B1 CaTe by r²SCAN0 → length of lattice vector a 6.381 Å [experiment: a = 6.348 Å (rock-salt)]
Zr2Ag in I4/mmm by HSEsol → length of lattice vector a 3.237 Å, c 11.907 Å [experiment: a = 3.246, c = 12.004 Å (MoSi2 type)]
omeiite (OsAs2) in Pnnm by LAK → length of lattice vector a 5.459 Å, lattice constant b 6.270 Å, c 3.082 Å [experiment: a = 5.406, b = 6.175, c = 2.994 Å (298 K, diffraction, on the paper's own axes)]
intermetallic CeCoIn5 in P4/mmm by r²SCAN+rVV10 → length of lattice vector a 4.604 Å, c 7.457 Å [experiment: a = 4.613, c = 7.551 Å (time-of-flight neutron powder diffraction)]